| crystal | space group | case | functional | remark | result | lab value |
|---|---|---|---|---|---|---|
| PbN3Br | P21/m, no. 11 | - | MS1 | - | absorption edge at α = 10 μm⁻¹ 3.306 eV; optical reflectivity at a wavelength of 589 nm 19.71 %; index of refraction n for 589 nm light 2.597; imaginary refractive index (589 nm) 0.000; index of refraction n for 193 nm light 1.453; imaginary refractive index (193 nm) 1.587 | - |
| Sn3P4 | P-43m, no. 215 | - | HSE | - | absorption edge at α = 10 μm⁻¹ 2.266 eV; optical reflectivity at a wavelength of 589 nm 35.01 %; index of refraction n for 589 nm light 3.869; imaginary refractive index (589 nm) 0.324; index of refraction n for 193 nm light 1.575; imaginary refractive index (193 nm) 2.708 | - |
| Mg3Al2P4 | C2/c, no. 15 | - | optB86b-vdW | - | absorption edge at α = 10 μm⁻¹ 2.769 eV; optical reflectivity at a wavelength of 589 nm 32.56 %; index of refraction n for 589 nm light 3.657; imaginary refractive index (589 nm) 0.033; index of refraction n for 193 nm light 1.222; imaginary refractive index (193 nm) 2.685 | - |
| ZrSnSi2O8 | I-4 | - | r²SCAN | - | absorption edge at α = 10 μm⁻¹ 4.479 eV; optical reflectivity at a wavelength of 589 nm 11.78 %; index of refraction n for 589 nm light 2.045; imaginary refractive index (589 nm) 0.000; index of refraction n for 193 nm light 2.317; imaginary refractive index (193 nm) 0.504 | - |
| RbMgBiCl6 | P312, no. 149 | at p = 4.5 GPa | HSE | - | absorption edge at α = 10 μm⁻¹ 5.117 eV; optical reflectivity at a wavelength of 589 nm 9.286 %; index of refraction n for 589 nm light 1.877; imaginary refractive index (589 nm) 0.000; index of refraction n for 193 nm light 2.470; imaginary refractive index (193 nm) 0.543 | - |
| γ-Bi2Sn2O7 | - | -1% [110] uniaxial strain | M08-SO | - | absorption edge at α = 10 μm⁻¹ 7.126 eV; optical reflectivity at a wavelength of 589 nm 11.31 %; index of refraction n for 589 nm light 2.014; imaginary refractive index (589 nm) 0.000; index of refraction n for 193 nm light 2.507; imaginary refractive index (193 nm) 0.000 | - |
| beta-PbO | - | - | rev-vdW-DF2 | - | absorption edge at α = 10 μm⁻¹ 2.571 eV; optical reflectivity at a wavelength of 589 nm 27.63 %; index of refraction n for 589 nm light 3.216; imaginary refractive index (589 nm) 0.027; index of refraction n for 193 nm light 1.723; imaginary refractive index (193 nm) 1.649 | refractive index = 2.51 (massicot, at 589 nm) |
| Rb2SnH5F | I4mm | +2.25% uniaxial strain along [100] | HSE | - | absorption edge at α = 10 μm⁻¹ 5.570 eV; optical reflectivity at a wavelength of 589 nm 6.091 %; index of refraction n for 589 nm light 1.655; imaginary refractive index (589 nm) 0.000; index of refraction n for 193 nm light 2.116; imaginary refractive index (193 nm) 0.429 | - |
| Mg2InSbO6 | R3, no. 146 | +1% [0001] uniaxial strain | GGA-PBEsol | - | absorption edge at α = 10 μm⁻¹ 3.417 eV; optical reflectivity at a wavelength of 589 nm 13.55 %; index of refraction n for 589 nm light 2.165; imaginary refractive index (589 nm) 0.000; index of refraction n for 193 nm light 1.995; imaginary refractive index (193 nm) 0.728 | - |
| NaCdF3 | Pm-3m, no. 221 | - | r2SCAN+rVV10 | - | absorption edge at α = 10 μm⁻¹ 5.453 eV; optical reflectivity at a wavelength of 589 nm 3.097 %; index of refraction n for 589 nm light 1.427; imaginary refractive index (589 nm) 0.000; index of refraction n for 193 nm light 1.518; imaginary refractive index (193 nm) 0.405 | - |
| ordered In0.25Ga0.75P0.25Sb0.75 | Amm2, no. 38 | -3% (100) biaxial strain | PBE0 | - | absorption edge at α = 10 μm⁻¹ 2.631 eV; optical reflectivity at a wavelength of 589 nm 32.93 %; index of refraction n for 589 nm light 3.686; index of refraction n for 193 nm light 1.692; imaginary refractive index (193 nm) 2.985 | - |
| K2Au2HfTe4 | C222, no. 21 | - | GGA-PBEsol | - | absorption edge at α = 10 μm⁻¹ 1.516 eV; optical reflectivity at a wavelength of 589 nm 38.24 %; index of refraction n for 589 nm light 3.501; imaginary refractive index (589 nm) 1.554; index of refraction n for 193 nm light 1.705; imaginary refractive index (193 nm) 1.920 | - |
| Cs2LaYO4 | P2/m | - | SCAN0 | - | absorption edge at α = 10 μm⁻¹ 6.715 eV; optical reflectivity at a wavelength of 589 nm 9.103 %; index of refraction n for 589 nm light 1.864; imaginary refractive index (589 nm) 0.000; index of refraction n for 193 nm light 2.218; imaginary refractive index (193 nm) 0.126 | - |
| YLuMg2P2O2 | P2/m | - | HSE | - | absorption edge at α = 10 μm⁻¹ 4.160 eV; optical reflectivity at a wavelength of 589 nm 20.04 %; index of refraction n for 589 nm light 2.621; imaginary refractive index (589 nm) 0.000; index of refraction n for 193 nm light 2.001; imaginary refractive index (193 nm) 2.735 | - |
| Ga2GeO5 | Cmcm, no. 63 | - | GGA-PBEsol | - | absorption edge at α = 10 μm⁻¹ 4.189 eV; optical reflectivity at a wavelength of 589 nm 12.07 %; index of refraction n for 589 nm light 2.065; imaginary refractive index (589 nm) 0.000; index of refraction n for 193 nm light 2.274; imaginary refractive index (193 nm) 0.617 | - |
| HfPt2Se6 | C2/m, no. 12 | - | r2SCAN+D3(BJ) | - | absorption edge at α = 10 μm⁻¹ 1.356 eV; optical reflectivity at a wavelength of 589 nm 42.41 %; index of refraction n for 589 nm light 4.026; index of refraction n for 193 nm light 2.124; imaginary refractive index (193 nm) 1.662 | - |
| MgMoO4 | P4/nbm, no. 125 | - | GGA-PBEsol | - | absorption edge at α = 10 μm⁻¹ 3.061 eV; optical reflectivity at a wavelength of 589 nm 21.74 %; index of refraction n for 589 nm light 2.747; imaginary refractive index (589 nm) 0.000; index of refraction n for 193 nm light 2.475; imaginary refractive index (193 nm) 1.146 | MgMoO4 (C2/m): refractive index = 1.83 (powder, at 589 nm, middle principal value, grain immersion in white light) |
| ordered In0.375Ga0.625P0.625As0.375 | Pmm2, no. 25 | - | GGA-PBEsol | - | absorption edge at α = 10 μm⁻¹ 1.933 eV; optical reflectivity at a wavelength of 589 nm 39.82 %; index of refraction n for 589 nm light 4.294; imaginary refractive index (589 nm) 0.718; imaginary refractive index (193 nm) 2.608 | - |
| ordered Sn0.75Ge0.25O2 | Immm, no. 71 | - | GGA-PBEsol | - | absorption edge at α = 10 μm⁻¹ 3.358 eV; optical reflectivity at a wavelength of 589 nm 15.31 %; index of refraction n for 589 nm light 2.272; imaginary refractive index (589 nm) 0.162; index of refraction n for 193 nm light 2.377; imaginary refractive index (193 nm) 0.781 | - |
| Rb2VSeCl5 | I4mm, no. 107 | - | r2SCANh | - | absorption edge at α = 10 μm⁻¹ 2.432 eV; optical reflectivity at a wavelength of 589 nm 19.66 %; index of refraction n for 589 nm light 2.593; imaginary refractive index (589 nm) 0.027; index of refraction n for 193 nm light 1.879; imaginary refractive index (193 nm) 0.791 | - |
| ZnInAsSe | R3m, no. 160 | +4.5% (0001) biaxial strain | AK13 | - | absorption edge at α = 10 μm⁻¹ 2.067 eV; optical reflectivity at a wavelength of 589 nm 26.67 %; index of refraction n for 589 nm light 3.050; imaginary refractive index (589 nm) 0.485; index of refraction n for 193 nm light 1.656; imaginary refractive index (193 nm) 1.841 | - |
| O | P42/mnm, no. 136 | at p = 4 GPa | sX-LDA | doubtful: the result may have an error that comes from the set-up or the analysis | absorption edge at α = 10 μm⁻¹ 9.449 eV; optical reflectivity at a wavelength of 589 nm 2.891 %; index of refraction n for 589 nm light 1.410; index of refraction n for 193 nm light 1.488 | O2 (solid) at ambient pressure: refractive index = 1.25 (4 K) |
| InGa4AlN6 | P3 | -1.5% uniaxial strain along [0001], other dimensions held | GGA-PBEsol | - | absorption edge at α = 10 μm⁻¹ 3.480 eV; optical reflectivity at a wavelength of 589 nm 21.64 %; index of refraction n for 589 nm light 2.712; imaginary refractive index (589 nm) 0.252; index of refraction n for 193 nm light 2.654; imaginary refractive index (193 nm) 1.402 | - |
| Sr5BiPO2 | Cm, no. 8 | constrained to the Ba5BiPO2 lattice | GGA-PBEsol | - | absorption edge at α = 10 μm⁻¹ 1.556 eV; optical reflectivity at a wavelength of 589 nm 37.55 %; index of refraction n for 589 nm light 3.455; imaginary refractive index (589 nm) 1.510; index of refraction n for 193 nm light 1.102; imaginary refractive index (193 nm) 1.249 | - |